Crystal & Space group & Case & Functional & Remark & Result & measured \\
\hline
AgSb2AlSe5 & P3m1 & sheet, 1 layer & optB88-vdW & doubtful: it includes the strain energy of another functional's geometry & formation energy per atom -0.30 eV per atom & - \\
In2Hf2O7 & C2/m & (010) surface, 9.0 Å film & GGA-PBEsol & - & CBM depth below vacuum 4.35 eV & - \\
β-carborundum & - & - & CHGNet 0.3.0 (machine-learned potential) & - & VRH shear modulus G 44.31 GPa; E_Hill 124.5 GPa; second-order elastic constant C11 250.3 GPa; second-order elastic constant C12 203.7 GPa; second-order elastic constant C44 68.01 GPa; Hill-averaged Poisson ratio 0.405 & shear modulus = 192 GPa (zinc blende (3C, beta), quoted earlier experiment), Young's modulus = 466 GPa (β (cubic), bulk value), C11 = 399 GPa (3C, Brillouin spectroscopy), C12 = 142 GPa (zinc blende (3C, beta), quoted earlier experiment), C44 = 256 GPa (zinc blende (3C, beta), quoted earlier experiment), Poisson's ratio = 0.16 (β, cubic, polycrystal, CVD material) \\
LaAgHf2O6 & Pmn21 & N_O (site 3 of 4), 1-in-24 replacement & MACE-MPA-0 (machine-learned potential) & - & substitutional energy 4.72 eV & - \\
Ni3Al4 & C2/m & (001) surface, 4.5 Å film & vdW-DF-cx & - & workfunction 4.16 eV & - \\
ordered Mg0.6Zn0.4O(110) slab & I4/mmm & film 4.2 angstroms in thickness & GGA-PBEsol & - & E_vac − E_VBM 4.76 eV & - \\
Zn6S4SeTe & P3m1 & Se_i⁰, calculated in a cell of 36 atoms & HSE06@PBE & - & calculated max. energy gap near E_F 1.719 eV; calculated energy gap between occupied and unoccupied states 1.719 eV & - \\
Na3N (trisodium nitride) & P6/mmm & - & SevenNet-l3i5 (machine-learned potential) & - & formation energy per atom 0.23 eV per atom & - \\